First-principles data

Formula & Symmetry & System & Theory & Volume [Å3/atom] & experimental value \\
\hline
LaCuIn & P-62m & - & r2SCAN meta-GGA & 23.5 & - \\
rock-salt CaSe & Fm-3m & - & r2SCAN meta-GGA & 26.1 & - \\
CeZrRe3Os & P-3m1 & - & DFT (PBE) & 18.2 & - \\
PbZrO3 & Pbam & - & r2SCAN meta-GGA & 14.4 & volume 14.27 Å³/atom (100 K, diffraction) \\
LaCuSi & P6_3/mmc & - & DFT (PBEsol) & 20.7 & volume 21.41 Å³/atom (diffraction) \\
V2Co2B6H & Amm2 & - & r2SCAN meta-GGA & 7.2 & - \\
monoclinic Cu2SiS3 & Cc & - & r2SCAN meta-GGA & 17.4 & - \\
Sr2Pt2Cd & Immm & - & r2SCAN meta-GGA & 24.9 & volume 24.86 Å³/atom (293 K, diffraction) \\
Li2PbCl6 & C2/m & - & r2SCAN+rVV10 & 23.3 & - \\
Zr2SnH3 & P-3m1 & - & r2SCAN meta-GGA & 12.9 & - \\
SmNi4Ge & Cmmm & - & r2SCAN meta-GGA & 14.0 & - \\
Co & Fm-3m & no spin & DFT (PBE) & 10.3 & Co (Fm-3m): volume 11.13 Å³/atom (diffraction) \\
Sc2CBr2 & R-3m & - & r2SCAN+rVV10 & 19.9 & - \\
Na3ScV2O8 & P-3 & - & r2SCAN meta-GGA & 13.2 & - \\
Sc2Cu4Si4H & P4mm & no spin & r2SCAN meta-GGA & 13.4 & - \\
Y2Ru2SnC & Immm & - & DFT (PBEsol) & 19.7 & - \\
CsSrCl3 & Pnma & - & r2SCAN+rVV10 & 34.7 & - \\
BaAs4O6Te & P6/mmm & - & vdW-DF3-opt2 & 17.0 & - \\
PbZn2TiO6 & R3 & - & r2SCAN+rVV10 & 11.1 & - \\
Rb2Yb5Si12 & P-4m2 & - & r2SCAN+rVV10 & 21.0 & - \\
TlSc2PS2 & P-3m1 & - & rev-vdW-DF2 & 21.4 & - \\
BaGa4 & I4/mmm & - & DFT (PBE) & 23.1 & volume 22.48 Å³/atom (diffraction) \\
cubic Laves phase LaAl2 & - & - & r2SCAN meta-GGA & 22.3 & - \\
Ca2Th3 & P-3m1 & - & r2SCAN+rVV10 & 34.7 & - \\